| crystal | space group | case | method | remark | result | lab value |
|---|---|---|---|---|---|---|
| ZrSnO4 | Cmmm | interstitial N | r2SCAN, against HSE06's band edges | - | defect's donor level, below the conduction-band bottom 2.12 eV; defect's acceptor level, above the valence-band top 2.07 eV; defect's deepest level, from the nearer band edge 1.83 eV | - |
| hafnium silicide Hf5Si4 | P4_12_12 | (110) facet | DFT (r2SCAN) | on (110), next to Hf and Si | energy of H2's fragments side by side in r2SCAN -1.51 eV | - |
| SrCa3O4 | Pm-3m | (110) surface | the study of adsorption in HSE06 (starting from r2SCAN's structures) | - | adsorption energy of F by HSE06 0.27 eV | - |
| barium palladium antimonide Ba3PdSb2 | Pnma | - | r2SCAN+rVV10 | - | volume 36 Å³/atom | - |
| Pt-Sn compound Pt2Sn | I4/mmm | (001) facet | DFT (r2SCAN) | - | work function 4.7 eV | - |
| Y2IrO6 | P21/c | (10-2) surface | DFT (r2SCAN) | - | ionization energy 6.5 eV | - |
| cadmium beryllium sulfide Cd3BeS4 | P-43m | (331) facet | r2SCAN+rVV10 | - | surface energy 0.8 J/m2 | - |
| AgSCN | R3m | - | hybrid DFT (HSE06) | - | calculated least direct gap 3.80 eV; calculated band gap with spin-orbit coupling 3.37 eV | AgSCN (C2/c): band gap = 3.4 eV (powder, nanostructure, diffuse reflectance) |
| lanthanum zinc platinum oxide La2ZnPtO6 | P2_1/c | - | DFT (r2SCAN) | - | density 8.34 g/cm³; energy above competing phases -35 meV/atom; cohesive energy 5.66 eV/atom | - |
| hafnium germanide Hf2Ge | I4/mcm | - | DFT (PBEsol) | - | net magnetic moment 0.0 μB/atom | - |
| strontium calcium fluoride Sr2CaF6 | Immm | - | DFT (r2SCAN) | - | volume 15 Å³/atom | - |
| Cs2TeO4 | Pnma | - | HSE06+D3 | - | volume 23 Å³/atom | - |
| full-Heusler GaNbFe2 | Fm-3m | - | DFT (r2SCAN) | - | largest atomic moment 2.21 μB; magnetisation 0.00 T; size of the spin polarisation at Fermi level 0.00 %; lead of parallel spins over the best other order -194 meV per magnetic atom | - |
| stannite ZnCu2GeS4 | I-42m | - | r2SCAN+rVV10 | - | volume 18 Å³/atom | - |
| Ca-Cu compound Ca3Cu4 | Immm | - | DFT (r2SCAN) | - | bulk modulus 44 GPa | - |
| zinc niobium vanadium oxide Zn24NbV15O64 | Cm | - | DFT (r2SCAN) | - | net magnetic moment 0.0 μB/atom | - |
| Y-Zr compound YZr | Pbcm | (100) facet | DFT (r2SCAN) | on (100), O next to Y, H to Y and Zr | energy of H2O's fragments side by side in r2SCAN -3.00 eV | - |
| TbPo | Fm-3m | - | r2SCAN+rVV10 | - | formation energy -1.2 eV/atom | - |
| ZnNa2Cl2F2 | I4/mmm | - | hybrid DFT (HSE06) | - | calculated band gap 6.0 eV | - |
| CoMgAs2O7 | P1 | - | r2SCAN+U | - | calculated least direct gap 3.33 eV | - |
| strontium tungsten oxide Sr3W2O9 | C2/c | - | r2SCANh | - | net magnetic moment 0.0 μB/atom | - |
| lithium bismuth bromide LiBiBr4 | C2/m | - | hybrid DFT (HSE06) | - | calculated band gap 3.1 eV | - |
| silver zinc indium sulfide Ag2ZnIn2S5 | C222_1 | - | r2SCAN+rVV10 | - | density 4.81 g/cm³; energy above competing phases 13 meV/atom; cohesive energy 3.49 eV/atom | - |
| calcium titanium oxide CaTiO3 | R-3 | (10-14) facet | DFT (r2SCAN) | - | surface energy 1.0 J/m2 | - |